Simulation summary

Compound & Space group & Case & Functional & Cell volume per atom [Å3/atom] & experiment \\
\hline
rhombohedral Sc$_3$Rh$_4$Cu & R$\bar{3}$m & - & DFT (r2SCAN) & 15.4 & - \\
orthorhombic MgPb$_2$Bi$_2$ & Cmc2$_1$ & - & r2SCAN+rVV10 & 31.9 & - \\
orthorhombic CoNiSi & Pnma & - & DFT (r2SCAN) & 10.6 & - \\
tetragonal In$_5$Bi$_2$Te & I4/mcm & without spin polarization & r2SCAN+rVV10 & 28.5 & - \\
monoclinic Y$_3$GaS$_2$ & C2/m & - & hybrid DFT (HSE06) & 22.7 & - \\
Au2V2O7 & C2/c & - & r2SCAN+U & 16.2 & - \\
tetragonal TiGe$_2$O$_6$ & P4$_2$/mnm & - & r2SCANh & 9.6 & - \\
hexagonal Zr$_3$N & P6$_3$22 & - & DFT (r2SCAN) & 18.3 & - \\
AlB2-type CaSi$_2$ & P6/mmm & - & r2SCAN+rVV10 & 20.1 & CaSi2 (P-3m1): volume = 22.25 Å³/atom (diffraction) \\
hexagonal CaBeGe & P$\bar{6}$m2 & - & DFT (r2SCAN) & 19.5 & - \\
orthorhombic Sr$_2$Al$_6$O$_{11}$ & Pnnm & - & PBE0 & 11.8 & volume = 11.84 Å³/atom (diffraction) \\
tetragonal U$_2$Co$_2$Al & P4/mbm & - & DFT (r2SCAN) & 17.2 & - \\
tetragonal Li$_2$Sr$_2$Nb$_3$O$_{10}$ & I4/mmm & - & r2SCAN+rVV10 & 12.1 & - \\
hexagonal DyAuIn & P$\bar{6}$2m & - & DFT (r2SCAN) & 22.6 & volume = 22.18 Å³/atom (diffraction) \\
orthorhombic Sm$_2$Co$_3$Ga$_9$ & Cmcm & - & DFT (r2SCAN) & 15.7 & - \\
monoclinic RuTaO$_4$ & C2/m & without spin polarization & DFT (r2SCAN) & 11.2 & - \\
orthorhombic Tc$_3$Fe$_{13}$ & Amm2 & - & DFT (r2SCAN) & 12.2 & - \\
orthorhombic CaTi$_2$O$_5$ & Pmmn & - & r2SCAN+rVV10 & 12.5 & - \\
monoclinic Cs$_5$ReO$_6$ & C2/m & - & rev-vdW-DF2 & 21.6 & - \\
trigonal BaBi$_2$O$_6$ & P$\bar{3}$1m & - & r2SCAN+rVV10 & 17.2 & - \\
monoclinic CrTaO$_4$ & C2/m & - & r2SCAN+U & 12.5 & - \\
Ca2B & R-3m & no spin & DFT (r2SCAN) & 29.7 & - \\
orthorhombic Mg$_2$OS & Pmmn & - & hybrid DFT (HSE06) & 13.8 & - \\
tetragonal ScTiN$_2$ & I4$_1$/amd & - & DFT (r2SCAN) & 10.3 & - \\